First-principles data

Q: What does HSE give for SrMgCu (space group P4/nmm)?
A: The calculated band gap is 0.00 eV.

Q: What does r²SCAN give for Hf4N3O (space group Cmmm)?
A: The density is 13.74 g/cm³, the mean distance to the nearest neighbour is 2.227 Å, the lattice constant a is 6.398 Å, the lattice constant b is 9.070 Å, the lattice constant c is 3.215 Å and the mean distance from the Hf site to its 6 nearest neighbours is 2.269 Å.

Q: What does GGA-PBEsol give for CaAl2S4 (space group Cccm)?
A: The volume is 21.2 Å³ per atom.

Q: What does r²SCAN give for Sc2CuAl (space group P4/mmm)?
A: The resistivity times mean free path, ρλ (in the basal plane) is 13.80 10⁻¹⁶ Ω m² and the resistivity times mean free path, ρλ (along c) is 12.65 10⁻¹⁶ Ω m².

Q: What does GGA-PBEsol give for zinc-blende BeS (space group F-43m) (+2% biaxial strain in the (110) plane)?
A: The energy relative to the unstrained cell is 7.126 meV/atom and the mean in-plane stress, positive in tension is 4.194 GPa.

Q: What does DFT-LDA give for VMoIrAu (space group Pmmm)?
A: The volume is 14.3 Å³ per atom.

Task: estimate the r²SCAN result for Sc2Ru3Ga (space group Cmmm).
Answer: density 8.389 g/cm³, mean distance to the nearest neighbour 2.667 Å, lattice constant a 4.326 Å, lattice constant b 13.18 Å, lattice constant c 3.213 Å and mean distance from the Ga site to its 8 nearest neighbours 2.676 Å

Q: What does GGA-PBEsol give for CrMo2Pd6Zn3 (space group Cmmm) (remark: not the ground state)?
A: The lowest optical phonon at the zone centre (negative if imaginary) is 96.03 cm⁻¹.

Q: What does DFT-LDA give for anti-CdCl2-type Y2C (+1.6% biaxial strain in the (0001) plane) (remark: without LO-TO splitting)?
A: The highest zone-center phonon is 384 cm⁻¹.

Q: What does r²SCANh give for CoHgC4N4Se3S (space group P1)?
A: The magnetic moment is 0.21 μB per atom.

Task: estimate the GGA-PBEsol result for ordered Cd0.25Zn0.75Se0.5S0.25Te0.25 (space group Cm) (remark: without LO-TO splitting).
Answer: highest zone-center phonon 271 cm⁻¹

Task: estimate the PET-OMat-S (machine-learned potential) result for In3GaP3Sb (space group R3m) (+3% uniaxial strain along [1-100]).
Answer: energy relative to the unstrained cell 6.207 meV/atom and uniaxial stress, positive in tension 2.436 GPa

Q: What does HSE give for Sc2HgIn (space group Fm-3m)?
A: The lowest optical phonon at the zone centre (negative if imaginary) is 91.32 cm⁻¹.

Q: What does optB86b-vdW give for Pd2In3 (space group P-3m1) (-2.4% biaxial strain in the (0001) plane, other dimensions held) (remark: doubtful: the k-mesh, or the interpolation on it, may be too coarse)?
A: The energy relative to the unstrained cell is 17.37 meV/atom and the mean in-plane stress, positive in tension is -6.062 GPa.

Q: What does HSE give for Hf4ZnAlC2 (space group P-6m2)?
A: The density of states within about 0.2 eV of the Fermi level is 0.355 states/eV per atom.

Task: estimate the HSE result for Zr4RuPd (space group P4/mmm).
Answer: density of states within about 0.2 eV of the Fermi level 0.642 states/eV per atom

Q: What does PET-OMAD-S (machine-learned potential) give for InTe (space group Fm-3m)?
A: The volume is 29.0 Å³ per atom.
In the lab, it shows a volume of 29.22 Å³/atom (diffraction).

Task: estimate the AM05 result for Ti3N4 (space group R-3m) (remark: without LO-TO splitting).
Answer: highest zone-center phonon 710 cm⁻¹

Q: What does PET-OMat-S (machine-learned potential) give for LaPdZn2Al (space group Imm2)?
A: The shear modulus (Hill average) is 17.56 GPa, the Young's modulus (Hill average) is 48.91 GPa, the Poisson's ratio (Hill average) is 0.393, the longitudinal speed of sound in a polycrystal is 3.856 km/s, the transverse speed of sound in a polycrystal is 1.622 km/s and the elastic Debye temperature is 201.0 K.

Q: What does GGA-PBEsol give for Ba2FeSbO6 (space group Fm-3m) (remark: not the ground state; doubtful)?
A: The hole mass (harmonic mean over directions) is 0.669 m_e.

Task: estimate the rMS-RPBEl result for WAl (space group P4/mmm) (on the lattice of TiAl).
Answer: density of states within about 0.2 eV of the Fermi level 0.805 states/eV per atom and mean Fermi velocity 5.707 10⁵ m/s

Q: What does r²SCAN give for Ga4AlN4As (space group I-4m2)?
A: The lowest optical phonon at the zone centre (negative if imaginary) is 78.78 cm⁻¹.

Task: estimate the DFT-LDA result for Cd2HgSTe2 (space group Imm2).
Answer: bulk modulus 51 GPa

Q: What does GFN1-xTB (tight binding) give for SnGeSi6 (space group Pmm2) (+1.5% shear strain between [010] and [001]) (remark: without LO-TO splitting)?
A: The highest zone-center phonon is 461 cm⁻¹.

Task: estimate the HSE result for ZrVAg (space group P4/nmm) (at 5 GPa).
Answer: calculated band gap 0.00 eV

Task: estimate the GGA-PBEsol result for GeSnSeTe (space group R-3m).
Answer: lowest optical phonon at the zone centre (negative if imaginary) -57.32 cm⁻¹

Task: estimate the r²SCAN result for CoP2O6 (space group P-31m) (remark: not the ground state).
Answer: volume 8.6 Å³ per atom
Measurements on CoP2O6 (C2/c) find a volume of 11.84 Å³/atom (diffraction).

Task: estimate the r²SCAN result for ordered BeZnTe0.5S1.5 (space group Cm).
Answer: mean distance from S to its 4 nearest neighbours 2.256 Å and mean distance from Te to its 4 nearest neighbours 2.478 Å

Q: What does MS2 give for FeIr2Mg3 (space group P4/mmm) (remark: not the ground state; doubtful: it includes the strain energy of another functional's geometry)?
A: The formation energy is -0.04 eV per atom.

Task: estimate the HSE result for Cs2RbPF6 (space group Fm-3m).
Answer: calculated smallest direct gap 5.199 eV, hole mass (harmonic mean over directions) 1.840 m_e, shear modulus (Hill average) 11.89 GPa, Young's modulus (Hill average) 31.70 GPa, elastic constant C11 59.11 GPa and elastic constant C12 17.92 GPa

Q: What does HSE give for HgSnF6 (space group R-3)?
A: The calculated band gap is 4.40 eV.

Task: estimate the HSE result for Na2AgAuS2 (space group P-6m2) (remark: without LO-TO splitting).
Answer: highest zone-center phonon 225 cm⁻¹